First-principles data

Cd4Zn4S7Se (space group P3m1), Cu substituting for Zn (site 3 of 4), 1 in 12
functional: WC
remark: doubtful: the moment doesn't fit the electron count, so bands are partly filled on this k-mesh
theoretical largest spacing between adjacent energy levels near the Fermi level: 1.101 eV
theoretical energy gap between occupied and unoccupied states: 0.000 eV

La2SnO5 (space group Pbam), H-on-O substitution (H(O)) (next to 4 La), on 1 of 20 sublattice sites
functional: DFT-HSE06
theoretical largest spacing between adjacent energy levels near the Fermi level: 3.768 eV
theoretical energy gap between occupied and unoccupied states: 0.000 eV

InGa5Al2P8 (space group Pm)
functional: M06-SX
theoretical largest spacing between adjacent energy levels near the Fermi level: 2.151 eV
theoretical energy gap between occupied and unoccupied states: 2.151 eV

Rb3K2AuBi2 (space group R-3m), neutral vacancy on the Au sublattice (V(Au)), supercell of 32 atoms
functional: M06-SX
remark: doubtful
theoretical largest spacing between adjacent energy levels near the Fermi level: 0.509 eV
theoretical energy gap between occupied and unoccupied states: 0.509 eV

wurtz-stannite Cu2CdSiS4, Zr-on-Cd substitution (Zr(Cd)), on 1 of 4 sublattice sites
functional: GW (G0W0 from r2SCAN)
theoretical largest spacing between adjacent energy levels near the Fermi level: 1.481 eV
experimental value: undoped Cu2CdSiS4 (Pmn21): band gap 2.52 eV (powder, UV/Vis/NIR diffuse reflectance)

chalcopyrite cadmium silicon arsenide
functional: DD-r2SCANH
theoretical largest spacing between adjacent energy levels near the Fermi level: 1.497 eV
theoretical energy gap between occupied and unoccupied states: 1.497 eV
experimental value: band gap 1.55 eV (chalcopyrite, 298 K, direct)

ZnSnO3 (zinc metastannate) (space group Pnc2), neutral vacancy on the O sublattice (V(O)) (site 2 of 4), supercell of 40 atoms
functional: DFT-HSE06
theoretical largest spacing between adjacent energy levels near the Fermi level: 2.478 eV
theoretical energy gap between occupied and unoccupied states: 2.478 eV
experimental value: undoped ZnSnO3 (R-3): band gap 3.7 eV (powder, optical absorption)

In3Ga5Se5S3 (space group P3m1), neutral S-on-Se antisite defect (S(Se)) (site 2 of 5), supercell of 64 atoms
functional: TM
theoretical largest spacing between adjacent energy levels near the Fermi level: 1.051 eV
theoretical energy gap between occupied and unoccupied states: 1.051 eV

Sc3Ga3Al2N8 (space group P-4), neutral Sc-on-Ga antisite (site 2 of 2), 32-atom cell
functional: evGW0@r2SCAN
theoretical largest spacing between adjacent energy levels near the Fermi level: 4.328 eV
theoretical energy gap between occupied and unoccupied states: 4.328 eV

Hf2Zr2TiSe10 (space group P3m1)
functional: r2SCANh
theoretical largest spacing between adjacent energy levels near the Fermi level: 0.749 eV
theoretical energy gap between occupied and unoccupied states: 0.749 eV

BiGaTeO6 (space group P312), Al-on-Ga substitution (Al(Ga)), on 1 of 6 sublattice sites
functional: DD-PBE0
theoretical largest spacing between adjacent energy levels near the Fermi level: 4.039 eV
theoretical energy gap between occupied and unoccupied states: 4.039 eV
experimental value: undoped BiGaTeO6 (P312): band gap 3.49 eV (298 K, UV-vis diffuse reflectance)

alpha-vanadium pentoxide, Al-on-vanadium substitution (Al(V)), on 1 of 8 sublattice sites
functional: GW (G0W0 from r2SCAN)
theoretical largest spacing between adjacent energy levels near the Fermi level: 2.270 eV
theoretical energy gap between occupied and unoccupied states: 2.270 eV
experimental value: undoped V2O5 (orthorhombic Pmmn): optical gap 2.08 eV (powder, 300 K, UV-vis diffuse reflectance)

In3Ga2Al3P8 (space group Pm), Tl substituting for In (site 2 of 3), 8.33% Tl
functional: DD-r2SCANH
theoretical largest spacing between adjacent energy levels near the Fermi level: 2.200 eV
theoretical energy gap between occupied and unoccupied states: 2.200 eV

MgZn6O7 (space group R3m), neutral Zn vacancy (site 5 of 6), 42-atom cell
functional: PBE0
remark: doubtful: the run may have ended in a false, metastable or unconverged electronic or spin state
theoretical largest spacing between adjacent energy levels near the Fermi level: 1.498 eV
theoretical energy gap between occupied and unoccupied states: 0.171 eV

BaSi2-type barium digermanide, Bi-on-Ge substitution (Bi(Ge)) (site 1 of 3), on 1 of 32 sublattice sites
functional: DFT-r2SCAN
theoretical largest spacing between adjacent energy levels near the Fermi level: 0.682 eV
theoretical energy gap between occupied and unoccupied states: 0.000 eV
experimental value: undoped BaGe2 (orthorhombic, Pnma): band gap 1.0 eV

LaScB2O6 (space group R-3)
functional: DFT-HSE06
theoretical largest spacing between adjacent energy levels near the Fermi level: 6.660 eV
theoretical energy gap between occupied and unoccupied states: 6.660 eV